Simulation summary

Formula; Space group; Case; expt.; Functional; Remark; Result
MoSSe; P3̄m1; -4.5% (0001) biaxial strain; MoSSe (P3m1): band gap = 1.96 eV (film, 1 layer, 13 K, scanning tunnelling spectroscopy); PBE+D3(BJ); -; calculated E_g 0.70 eV
Sn4ZrSe10; P-3m1; on the lattice of Sn4GeSe10; -; optB88-vdW; doubtful: the gap is so narrow that the bands may be inverted; electron effective mass 0.40 m₀
TaNbCN; R3m; -; -; PET-OMat-S (machine-learned potential); -; average volume per atom 11.2 Å^3/atom
Li2MgMn3O8; R-3m; -; -; DFT-PBE; -; average volume per atom 10.1 Å^3/atom